Computed values

hcp Lu by DFT (LDA) → volume 26.0 Å³ per atom [observed: volume = 29.50 Å³/atom (diffraction)]
cubic Laves phase LaRh<sub>2</sub> by PET-MAD (a learned potential that was trained on r2SCAN), at its own relaxed structure and not DFT's → volume 18.8 Å³ per atom [observed: volume = 18.49 Å³/atom (diffraction)]
PbVO<sub>2</sub>(SeO<sub>3</sub>)F in Pbca by revPBE+D3 → volume 14.8 Å³ per atom [observed: volume = 14.46 Å³/atom (293 K, diffraction)]
Pb<sub>5</sub>S<sub>2</sub>I<sub>6</sub> in C2/m by r2SCAN+D3 → volume 36.1 Å³ per atom [observed: volume = 35.26 Å³/atom (diffraction)]
indium bromide InBr in Cmcm by PET-OMATPES (a learned potential that was trained on r2SCAN), at its own relaxed structure and not DFT's → volume 32.8 Å³ per atom [observed: volume = 32.67 Å³/atom (diffraction)]
fluorite-type LaH<sub>2</sub> in Fm-3m by vdW-DF2 → volume 16.0 Å³ per atom [observed: volume = 15.09 Å³/atom (diffraction)]
hexagonal Ni<sub>2</sub>P by AM05 → volume 10.7 Å³ per atom [observed: volume = 11.17 Å³/atom (diffraction)]
mullite-type BiMn<sub>2</sub>O<sub>5</sub> by DFT-PBEsol → volume 11.3 Å³ per atom [observed: volume = 11.59 Å³/atom (diffraction)]
vanadium molybdenum oxide VMoO<sub>5</sub> in P4/n by DFT-PBEsol → volume 13.8 Å³ per atom [observed: volume = 13.30 Å³/atom (diffraction)]
β-Ga<sub>2</sub>O<sub>3</sub> in C2/m by r2SCANh → volume 10.4 Å³ per atom [observed: volume = 10.44 Å³/atom (273 K, diffraction)]
rock-salt PbTe in Fm-3m by B3LYP → volume 37.0 Å³ per atom [observed: volume = 33.60 Å³/atom (diffraction)]
Eu<sub>2</sub>O<sub>2</sub>(SO<sub>4</sub>) in C2/c by revPBE → volume 13.3 Å³ per atom [observed: volume = 12.36 Å³/atom (diffraction)]